Sn2SiC [#156] by PBEsol (remark: without LO-TO splitting) -> highest phonon wavenumber at q = 0 (without LO–TO splitting) 534 1/cm
Al2InGaPSb3 [#38] by AM05 (remark: without LO-TO splitting) -> highest phonon wavenumber at q = 0 (without LO–TO splitting) 352 1/cm
ordered AuBr0.5I0.5 [#113], under uniaxial strain of +1% in the [110] direction, other dimensions fixed by r2SCAN+D3(BJ) (remark: without LO-TO splitting) -> highest phonon wavenumber at q = 0 (without LO–TO splitting) 227 1/cm
InAl4SbAs4 [#160], biaxially strained by -0.5% in the (11-20) plane by PET-OMAD-S (machine-learned potential) (remark: without LO-TO splitting) -> highest phonon wavenumber at q = 0 (without LO–TO splitting) 366 1/cm
Nb2CrMn [#225] by r2SCAN (remark: without LO-TO splitting) -> highest phonon wavenumber at q = 0 (without LO–TO splitting) 269 1/cm
K2HgPbO4 [#10] by PBEsol (remark: without LO-TO splitting) -> highest phonon wavenumber at q = 0 (without LO–TO splitting) 446 1/cm
SrMgZnSi2 [I-4m2] by PBEsol (remark: without LO-TO splitting) -> highest phonon wavenumber at q = 0 (without LO–TO splitting) 400 1/cm
Ti4Ru [#87] by PET-MAD-S 1.6 (machine-learned potential) (remark: without LO-TO splitting) -> highest phonon wavenumber at q = 0 (without LO–TO splitting) 280 1/cm
AgBiOSe [#129] by LDA (remark: without LO-TO splitting) -> highest phonon wavenumber at q = 0 (without LO–TO splitting) 417 1/cm
CuSiAsO [R3m] by HSE06 (remark: without LO-TO splitting) -> highest phonon wavenumber at q = 0 (without LO–TO splitting) 960 1/cm
Na3Ca3AsSb2 [#189] by rVV10 (remark: without LO-TO splitting) -> highest phonon wavenumber at q = 0 (without LO–TO splitting) 222 1/cm
ZnS [P3m1], +2% biaxial strain in the (11-20) plane, other dimensions held by PBEsol (remark: without LO-TO splitting) -> highest phonon wavenumber at q = 0 (without LO–TO splitting) 322 1/cm [experimental value: unstrained ZnS (F-43m): highest zone-centre phonon 277 cm⁻¹ (Raman scattering at room temperature)]
AgSiP [#160] by PET-OMat-S+D3(BJ) (machine-learned potential) (remark: without LO-TO splitting) -> highest phonon wavenumber at q = 0 (without LO–TO splitting) 530 1/cm
ordered Mg0.2Zn0.8O [#12] by MACE-MPA-0 (machine-learned potential) (remark: without LO-TO splitting) -> highest phonon wavenumber at q = 0 (without LO–TO splitting) 497 1/cm
Cs2NaMoF6 [Fm-3m] by r2SCAN (remark: without LO-TO splitting) -> highest phonon wavenumber at q = 0 (without LO–TO splitting) 505 1/cm
GeTe2 [#14], P = 1.5 GPa by rVV10 (remark: without LO-TO splitting) -> highest phonon wavenumber at q = 0 (without LO–TO splitting) 212 1/cm
Cd2OS [#156], P = 1 GPa by PET-MAD-S 1.6 (machine-learned potential) (remark: without LO-TO splitting) -> highest phonon wavenumber at q = 0 (without LO–TO splitting) 427 1/cm
Ba2SrRuO6 [#87] by SevenNet-l3i5 (machine-learned potential) (remark: not the ground state; without LO-TO splitting) -> highest phonon wavenumber at q = 0 (without LO–TO splitting) 686 1/cm
Bi12SnO20 [#197], -3.6% uniaxial deformation along [111] by PBEsol (remark: without LO-TO splitting) -> highest phonon wavenumber at q = 0 (without LO–TO splitting) 623 1/cm
Hf2CrRh [#123] by r2SCAN (remark: without LO-TO splitting) -> highest phonon wavenumber at q = 0 (without LO–TO splitting) 240 1/cm
Li2Ca2SbBi [#187] by optB88-vdW (remark: without LO-TO splitting) -> highest phonon wavenumber at q = 0 (without LO–TO splitting) 379 1/cm
LaPt2GaGe [#107] by PET-OMAD-S (machine-learned potential) (remark: without LO-TO splitting) -> highest phonon wavenumber at q = 0 (without LO–TO splitting) 222 1/cm
Cu5Si [#65] by HSE06 (remark: without LO-TO splitting) -> highest phonon wavenumber at q = 0 (without LO–TO splitting) 261 1/cm
Ga2AlP2As [#164], P = 1.5 GPa by HSE06 (remark: without LO-TO splitting) -> highest phonon wavenumber at q = 0 (without LO–TO splitting) 302 1/cm
CoPdNi2 [#160], (0001)-plane biaxial strain: +2.4%, cell clamped out of plane by EAM (force field) (remark: without LO-TO splitting) -> highest phonon wavenumber at q = 0 (without LO–TO splitting) 272 1/cm
Ni2SiO4 spinel by HSE06 (remark: without LO-TO splitting) -> highest phonon wavenumber at q = 0 (without LO–TO splitting) 845 1/cm [experimental value: highest zone-centre phonon 848 cm⁻¹ (Raman)]
Sc3Ti3Ru2Al4 [#139] by HSE06 (remark: without LO-TO splitting) -> highest phonon wavenumber at q = 0 (without LO–TO splitting) 368 1/cm
TiSb2Rh9 [P-3m1] by PBEsol (remark: without LO-TO splitting) -> highest phonon wavenumber at q = 0 (without LO–TO splitting) 247 1/cm
Ba2LaRuO6 [#148], biaxially strained by -1.5% in the (0001) plane by HISS (remark: not the ground state; without LO-TO splitting) -> highest phonon wavenumber at q = 0 (without LO–TO splitting) 810 1/cm
CrRh2 [#194], biaxially strained by -1% in the (11-20) plane by PBEsol (remark: without LO-TO splitting) -> highest phonon wavenumber at q = 0 (without LO–TO splitting) 354 1/cm
In5NP2As2 [#160] by GFN1-xTB (tight binding) (remark: without LO-TO splitting) -> highest phonon wavenumber at q = 0 (without LO–TO splitting) 442 1/cm
CdSnGeZnO4 [#6], applied [010]–[001] shear of +4.5% by r2SCAN+D3(BJ) (remark: without LO-TO splitting) -> highest phonon wavenumber at q = 0 (without LO–TO splitting) 620 1/cm